With MACE-MPA-0 (machine-learned potential), we obtain for Ga$_{3}$P$_{2}$As (space group P3m1) (remark: without LO-TO splitting) a highest phonon wavenumber at q = 0 (without LO–TO splitting) of 359 cm^-1. Calculations on scheelite-type calcium molybdate (space group I4$_{1}$/a) with PET-OMAD-S+D3(BJ) (machine-learned potential) (remark: without LO-TO splitting) yield a highest phonon wavenumber at q = 0 (without LO–TO splitting) of 871 cm^-1. As measured, it has a highest zone-centre phonon of 879 cm⁻¹ (spontaneous Raman). With LDA, we obtain for rutile TiO2 (space group P42/mnm) (remark: without LO-TO splitting) a highest phonon wavenumber at q = 0 (without LO–TO splitting) of 816 cm^-1. Experiment gives TiO2 (P42/mnm) a highest zone-centre phonon of 826 cm⁻¹ (rutile, Raman-active B2g mode). With MACE-MPA-0 (machine-learned potential), we obtain for BaAg$_{2}$O$_{2}$ (space group I4$_{1}$/amd) (with the lattice vectors of SrAg$_{2}$O$_{2}$) (remark: without LO-TO splitting) a highest phonon wavenumber at q = 0 (without LO–TO splitting) of 564 cm^-1. Calculations on In3GaSbP3 (space group R3m) (-1.5% biaxial strain in the (0001) plane, other dimensions held) with r2SCAN (remark: without LO-TO splitting) yield a highest phonon wavenumber at q = 0 (without LO–TO splitting) of 323 cm^-1. With PBEsol, we obtain for GaAlO$_{3}$ (space group R3c) (pressure: 2.5 GPa) (remark: without LO-TO splitting) a highest phonon wavenumber at q = 0 (without LO–TO splitting) of 713 cm^-1. With PET-OMat-S+D3(BJ) (machine-learned potential), we obtain for ScAsSe$_{2}$Te (space group R3m) (remark: without LO-TO splitting) a highest phonon wavenumber at q = 0 (without LO–TO splitting) of 261 cm^-1. With SevenNet-l3i5+D3(BJ) (machine-learned potential), we obtain for ordered GaSe$_{0.75}$S$_{0.25}$ (space group P3m1) (-2.4% equibiaxial strain in (0001)) (remark: without LO-TO splitting) a highest phonon wavenumber at q = 0 (without LO–TO splitting) of 315 cm^-1. Measurements on unstrained GaSe0.75S0.25 (alloy, P-6m2) find a highest zone-centre phonon of 324.9 cm⁻¹ (300 K, Raman scattering).